{"compound": "In2SbCl", "space_group": "R-3m", "system": "at a pressure of 2 GPa", "method": "r2SCAN+rVV10", "density of states within about 0.2 eV of the Fermi level [states/eV per atom]": 0.478}
{"compound": "YScIn2N4", "space_group": "P2/m", "method": "GGA-PBEsol", "remark": "doubtful: it includes the strain energy of another functional's geometry", "formation energy [eV/atom]": -0.9}
{"compound": "SnSi2O6", "space_group": "C222", "system": "keeping the GeSi2O6 lattice", "method": "GGA-PBE", "mean distance to the nearest neighbour [Å]": 1.640, "mean distance from the Sn site to its 4 nearest neighbours [Å]": 1.931}
{"compound": "TiIn", "space_group": "P4/mmm", "method": "PET-OMAD-S (machine-learned potential)", "volume [Å³/atom]": 18}
{"compound": "Ta3SnO6", "space_group": "P6_3/mcm", "method": "GGA-PBE", "formation energy [eV/atom]": -2.2}
{"compound": "TiTaSiGe", "space_group": "Pmmn", "method": "r²SCAN", "volume [Å³/atom]": 16}
{"compound": "Mg2Co3Cu3C2", "space_group": "P-4m2", "system": "at a pressure of 5 GPa", "method": "PET-OMat-S (machine-learned potential)", "volume [Å³/atom]": 11}
{"compound": "KCdSb", "space_group": "P4/nmm", "system": "under uniaxial strain of +1.5% in the [110] direction, other dimensions fixed", "method": "AM05", "remark": "without LO-TO splitting", "highest zone-center phonon [cm-1]": 140}
{"compound": "HfZr2SnS8", "space_group": "I-4", "method": "HSE06@PBE", "computed band gap [eV]": 1.9}
{"compound": "tin(IV) oxide", "space_group": "P4_2/nmc", "method": "GGA-PBEsol", "remark": "doubtful: the cell is unstable against strain in DFT", "elastic constant C11 [GPa]": 274.1, "elastic constant C12 [GPa]": 249.6, "elastic constant C13 [GPa]": 75.94, "elastic constant C33 [GPa]": 211.4, "elastic constant C44 [GPa]": -16.21}
{"compound": "Mg2SnGeN4", "space_group": "Pc", "system": "+2% biaxial strain in the (001) plane, other dimensions held", "method": "GGA-PBE", "hole mass (harmonic mean over directions) [m_e]": 0.467}
{"compound": "LiC12", "space_group": "P6/mmm", "method": "PBE+D3(BJ)", "density of states within about 0.4 eV of the Fermi level [states/eV per atom]": 0.128}
{"compound": "TiTa2NbC4", "space_group": "Cm", "system": "+3% isotropic strain within the (010) plane", "method": "SevenNet-l3i5 (machine-learned potential)", "energy relative to the unstrained cell [meV/atom]": 33.21, "mean in-plane stress, positive in tension [GPa]": 15.46}
{"compound": "Ca3MnO4", "space_group": "P4/mmm", "method": "GGA-PBEsol", "remark": "not the ground state", "formation energy [eV/atom]": -2.6}
{"compound": "ordered SnSe1.25S0.75", "space_group": "Cm", "system": "under uniaxial strain of +4.5% in the [001] direction, other dimensions fixed", "method": "PBE+D3(BJ)", "computed band gap [eV]": 0.7}
{"compound": "ordered Si0.5Ge0.5", "space_group": "I-4m2", "method": "GFN1-xTB (tight binding)", "volume [Å³/atom]": 18}
{"compound": "W2Mo2SSe7", "space_group": "Cm", "system": "+1.5% isotropic strain within the (100) plane", "method": "GFN1-xTB (tight binding)", "hole mass (harmonic mean over directions) [m_e]": 0.609, "energy relative to the unstrained cell [meV/atom]": 4.698, "mean in-plane stress, positive in tension [GPa]": 2.575}
{"compound": "tetraaluminium tricarbide", "space_group": "R-3m", "system": "keeping the Ga4C3 lattice", "method": "GGA-PBEsol", "mean distance to the nearest neighbour [Å]": 2.013, "mean distance from the Al site to its first shell of neighbours [Å]": 2.077}
{"compound": "orthorhombic tridymite (silicon(IV) oxide)", "space_group": "C222_1", "system": "-2% isotropic strain within the (001) plane", "method": "non-SCC DFTB (tight binding)", "energy relative to the unstrained cell [meV/atom]": 2.482, "mean in-plane stress, positive in tension [GPa]": -1.444}
{"compound": "h-boron nitride", "method": "HSE", "computed smallest direct gap [eV]": 4.826, "measured": "BN (hexagonal layered, P63/mmc): smallest direct gap 6.36 eV (film, 300 K, photocurrent excitation spectroscopy)"}
{"compound": "InGa2AlO6", "space_group": "R3", "method": "r²SCAN", "formation energy [eV/atom]": -2.3}
{"compound": "In2GaPAs2", "space_group": "P3m1", "method": "MACE-MPA-0 (machine-learned potential)", "formation energy [eV/atom]": -0.3}
{"compound": "TaNbC2", "space_group": "Imma", "method": "GGA-PBE", "energy relative to the R-3m order [meV/atom]": 1.038}
{"compound": "Sn2W2S7Se", "space_group": "Pm", "method": "GGA-PBE", "density of states within about 0.4 eV of the Fermi level [states/eV per atom]": 0.343}